How well do first-principles methods describe C24H20AsI (I-4)?

Volume: calculated: r2SCAN+rVV10 10.44 Å³/atom | experiment: 11.09 Å³/atom (294 K, diffraction)